Within r²SCAN, RaPdF6 [R-3] is found to have a V/N of 14.8 Å3/atom. RhSbSe [P213] was studied in r²SCAN+rVV10, where its V/N equals 19.9 Å3/atom. Within r²SCAN, AcTeSe [P21/c] is found to have a V/N of 31.7 Å3/atom. Heusler Fe2CrSi was studied in PBE, where its V/N equals 10.9 Å3/atom. Experiment gives AgBiSe2 (R-3m) a volume of 24.77 Å³/atom (diffraction). rhombohedral silver bismuth diselenide [R-3m] was studied in r²SCAN, where its V/N equals 24.9 Å3/atom. NaLu2Au3 [P4/mmm] was studied in r²SCAN, where its V/N equals 21.9 Å3/atom. Tl5Se3 [I4/mcm] was studied in r²SCAN, where its V/N equals 28.7 Å3/atom. Within HSE06, KNbN2 [I-42d] is found to have a V/N of 18.3 Å3/atom. Within rev-vdW-DF2, Bi3TeBr [R3m] is found to have a V/N of 35.7 Å3/atom. Ba4Ti3SnO12 [Cm] was studied in r²SCAN+rVV10, where its V/N equals 13.0 Å3/atom. NaLa3Zn4I2 [R-3m] was studied in r²SCAN, where its V/N equals 28.4 Å3/atom. Within r²SCAN, TaNbC2 [P63/mmc] is found to have a V/N of 11.1 Å3/atom.